When Ag3Na2FrSb2 in R-3m is calculated with HSE, the calculated bandgap is 1.17 eV. When AlLiSe2 (Pna21) is measured, the band gap is 3.6 eV (powder, optical band gap). When AlLiSe2 in I-42d is calculated with DD-RSH-CAM, the calculated bandgap is 4.57 eV. When Co2MnCrZr2 in Cmcm (-1.5% biaxial strain in the (100) plane) is calculated with HSE (remark: doubtful: it relaxed to a cell whose proportions differ from the given one's by over 8%), the calculated bandgap is 0.00 eV. We ran TPSSh on C6F8O4 in P-1 and found that its calculated bandgap is 3.94 eV. When C5H7N3O3 in P21/c (at 6 GPa) is calculated with DD-RSH-CAM, the calculated bandgap is 4.22 eV. We ran HSE on Co4SSe2Te in C222 and found that its calculated bandgap is 0.00 eV. In experiments on RhHf (phase not stated), the band gap is 0 eV (a metal, no gap). When RhHf in P4/mmm is calculated with DFT-LDA, the calculated bandgap is 0.00 eV. When GeSi13 in Cm (-1.6% uniaxial strain along [010]) is calculated with r²SCAN, the calculated bandgap is 0.59 eV.